Calculated properties

DFT-PBEsol predicts that hcp Mn (No. 194) (at 6 GPa) has a near-Fermi-level density of states (DOS, window half-width ≈ 0.2 eV) of 1.335 states/eV per atom.
DFT-PBEsol gives ordered PtGe0.25Si0.75 (No. 6) (+1.2% uniaxial strain along [100]) a near-Fermi-level density of states (DOS, window half-width ≈ 0.2 eV) of 0.240 states/eV per atom, an energy relative to the unstrained structure of 1.175 meV atom⁻¹ and a uniaxial normal stress (compression negative) of 2.042 GPa.
DFT-PBE predicts that Cd3Pt3Sn2 (No. 6) (+1% uniaxial strain along [001]) has a near-Fermi-level density of states (DOS, window half-width ≈ 0.2 eV) of 0.361 states/eV per atom, an energy relative to the unstrained structure of 0.272 meV atom⁻¹ and a uniaxial normal stress (compression negative) of 0.288 GPa.
DFT-PBE gives rock-salt TeZn (No. 225) a near-Fermi-level density of states (DOS, window half-width ≈ 0.2 eV) of 0.484 states/eV per atom and an avg. Fermi velocity v_F of 6.610 10⁵ m/s.
DFT-PBEsol gives Co2RuSi6 (No. 71) (at 10 GPa) a near-Fermi-level density of states (DOS, window half-width ≈ 0.2 eV) of 0.415 states/eV per atom.
DFT (LDA) gives C4Hf3PSc2 (No. 160) a near-Fermi-level density of states (DOS, window half-width ≈ 0.2 eV) of 0.264 states/eV per atom.
DFT-r2SCAN predicts that AsCsFe2Si (No. 107) has a near-Fermi-level density of states (DOS, window half-width ≈ 0.2 eV) of 0.421 states/eV per atom, a spin polarization ratio near the Fermi energy of -48.16 % and a largest on-site spin moment of 1.697 Bohr magnetons.
DFT-PBE gives Ag2InTaO5 (P4mm) (remark: doubtful) a near-Fermi-level density of states (DOS, window half-width ≈ 0.2 eV) of 0.053 states/eV per atom.
DFT-PBEsol gives NiPdPt2Si4 (No. 6) a near-Fermi-level density of states (DOS, window half-width ≈ 0.2 eV) of 0.260 states/eV per atom.
DFT-PBEsol predicts that C1b MnPtSn has a near-Fermi-level density of states (DOS, window half-width ≈ 0.2 eV) of 0.618 states/eV per atom, an avg. Fermi velocity v_F of 5.094 10⁵ m/s, a spin polarization ratio near the Fermi energy of -20.29 % and a largest on-site spin moment of 3.612 Bohr magnetons. As measured, it has an ordered moment of 3.52 μB (cubic half-Heusler, for Mn, 2 K, powder neutron diffraction).
DFT (LDA) gives BaSr3Pb4 (Cm) (+1% biaxial strain in the (001) plane) a near-Fermi-level density of states (DOS, window half-width ≈ 0.2 eV) of 0.459 states/eV per atom.
DFT (LDA) predicts that IrPtCoAl3 (P4mm) (-1.6% uniaxial strain along [100]) has a near-Fermi-level density of states (DOS, window half-width ≈ 0.2 eV) of 0.338 states/eV per atom.
PW91 gives β-MoGe2 (I4/mmm) (at 3 GPa) a near-Fermi-level density of states (DOS, window half-width ≈ 0.2 eV) of 0.245 states/eV per atom and an avg. Fermi velocity v_F of 3.876 10⁵ m/s.
DFT (LDA) gives Bi2O3 (No. 132) a near-Fermi-level density of states (DOS, window half-width ≈ 0.2 eV) of 0.086 states/eV per atom.
DFT-PBE predicts that B2MoTl2 (No. 44) has a near-Fermi-level density of states (DOS, window half-width ≈ 0.2 eV) of 0.391 states/eV per atom.
DFT-PBEsol gives BiRuO3 (R3c) (-0.75% uniaxial strain along [0001]) a near-Fermi-level density of states (DOS, window half-width ≈ 0.2 eV) of 0.675 states/eV per atom.
DFT-PBEsol predicts that O4TaTi (No. 65) has a near-Fermi-level density of states (DOS, window half-width ≈ 0.2 eV) of 0.544 states/eV per atom, a spin polarization ratio near the Fermi energy of 42.65 % and a largest on-site spin moment of 0.387 Bohr magnetons.
DFT-PBEsol predicts that ordered W0.25Mo0.75 (No. 166) has a near-Fermi-level density of states (DOS, window half-width ≈ 0.2 eV) of 0.573 states/eV per atom and an avg. Fermi velocity v_F of 7.631 10⁵ m/s.
GFN1-xTB (tight binding) gives CGe2Si3 (No. 156) (at 2 GPa) a near-Fermi-level density of states (DOS, window half-width ≈ 0.2 eV) of 0.089 states/eV per atom.
DFT-r2SCAN gives NRu (No. 189) (on the lattice of TaN) a near-Fermi-level density of states (DOS, window half-width ≈ 0.2 eV) of 0.800 states/eV per atom, a spin polarization ratio near the Fermi energy of -7.15 % and a largest on-site spin moment of 1.150 Bohr magnetons.
DFT-PBEsol predicts that Al2CoIr (No. 123) (+2.4% uniaxial strain along [100], other dimensions held) has a near-Fermi-level density of states (DOS, window half-width ≈ 0.2 eV) of 0.309 states/eV per atom, an avg. Fermi velocity v_F of 4.098 10⁵ m/s, a spin polarization ratio near the Fermi energy of 16.16 %, a largest on-site spin moment of 0.286 Bohr magnetons, an energy relative to the unstrained structure of 7.516 meV atom⁻¹ and a uniaxial normal stress (compression negative) of 7.944 GPa.
DFT-PBE predicts that ordered Ta0.75Nb0.25Al (No. 139) has a near-Fermi-level density of states (DOS, window half-width ≈ 0.2 eV) of 0.406 states/eV per atom.
DFT-PBEsol gives CsCl-type AlNi (-0.75% biaxial strain in the (001) plane) a near-Fermi-level density of states (DOS, window half-width ≈ 0.2 eV) of 0.409 states/eV per atom, an avg. Fermi velocity v_F of 7.396 10⁵ m/s, an energy relative to the unstrained structure of 0.493 meV atom⁻¹ and a half-trace of the in-plane stress tensor (compression negative) of -0.827 GPa.
SCAN gives HfSi2 (P6/mmm) a near-Fermi-level density of states (DOS, window half-width ≈ 0.2 eV) of 0.493 states/eV per atom and an avg. Fermi velocity v_F of 7.961 10⁵ m/s.